First-principles data

NaV2O4 (space group #15)
functional: r2SCAN+U
μ_spin(V): 1.17 μ_B

cubic GaV4S8
functional: optB86b-vdW
μ_spin(V): 0.43 μ_B
lab value: GaV4S8 (rhombohedral lacunar spinel, R3m): ordered moment 0.22 μB (for V, 1.5 K, powder neutron diffraction)

V2CAs (space group P63/mmc)
functional: DFT (r2SCAN)
μ_spin(V): 0.00 μ_B

KV4O10 (space group #63)
functional: B3LYP
μ_spin(V): 0.32 μ_B

tetravanadium heptoxide (space group #2)
functional: RPBE
μ_spin(V): 1.30 μ_B

L21 Ru2VGe
functional: revPBE+D3
μ_spin(V): 0.87 μ_B

1T-vanadium diselenide (space group #164)
functional: revPBE+D3
μ_spin(V): 0.39 μ_B

vanadium(III) chloride (space group #148)
functional: PBE+D3
μ_spin(V): 1.68 μ_B

calcite-type vanadium borate
functional: HSEsol
μ_spin(V): 1.58 μ_B

A15 V3Sn (space group Pm-3n)
functional: vdW-DF2
μ_spin(V): 0.00 μ_B

alpha-VIr (space group Cmmm)
functional: r2SCAN+D3
μ_spin(V): 0.00 μ_B

vanadyl molybdate (space group #85)
functional: PBE+U
μ_spin(V): 0.65 μ_B
lab value: ordered moment 0.41 μB (for V, 2 K, neutron powder diffraction)